r²SCAN predicts that CuCl2 [Pbca] (remark: the magnetic order is undecided) has a largest atomic magnetic moment of 0.58 μB, a μ_0M_s of 0.00 T and an energy of the lowest non-ferromagnetic order relative to the ferromagnetic state of -1 meV per magnetic atom. Experimentally, CuCl2 (monoclinic layered, C2/m) has an ordered moment of 0.5 μB (for Cu, 2 K, neutron powder diffraction).
r2SCAN+rVV10 predicts that Hg3TaW2S6 [Amm2] (remark: the magnetic order is undecided) has a largest atomic magnetic moment of 0.18 μB, a μ_0M_s of 0.02 T and a Fermi-level spin polarization magnitude of 34 %.
r2SCAN+U predicts that NaBa7Fe2Ti3Nb3O24 [R3m] has a largest atomic magnetic moment of 4.03 μB, a μ_0M_s of 0.00 T and an energy of the lowest non-ferromagnetic order relative to the ferromagnetic state of -17 meV per magnetic atom.
r²SCAN gives Bi2MnTiO6 [P21] a largest atomic magnetic moment of 3.93 μB, a μ_0M_s of 0.00 T and an energy of the lowest non-ferromagnetic order relative to the ferromagnetic state of -24 meV per magnetic atom.
r²SCAN predicts that perovskite CaRuO3 has a largest atomic magnetic moment of 1.13 μB, a μ_0M_s of 0.41 T, a Fermi-level spin polarization magnitude of 100 % and an energy of the lowest non-ferromagnetic order relative to the ferromagnetic state of 35 meV per magnetic atom.
r²SCAN gives Zr4VSi3 [I4/mcm] a largest atomic magnetic moment of 1.42 μB, a μ_0M_s of 0.00 T, a Fermi-level spin polarization magnitude of 0.00 % and an energy of the lowest non-ferromagnetic order relative to the ferromagnetic state of -47.9 meV per magnetic atom.
r2SCAN+U predicts that FePd9O10 [P2/m] (remark: the magnetic order is undecided) has a largest atomic magnetic moment of 3.43 μB, a μ_0M_s of 0.19 T, a Fermi-level spin polarization magnitude of 18 % and an energy of the lowest non-ferromagnetic order relative to the ferromagnetic state of 0.0 meV per magnetic atom.
r²SCAN predicts that Ca4AuTe3 [Pm-3m] has a largest atomic magnetic moment of 0.08 μB, a μ_0M_s of 0.04 T and a Fermi-level spin polarization magnitude of 60 %.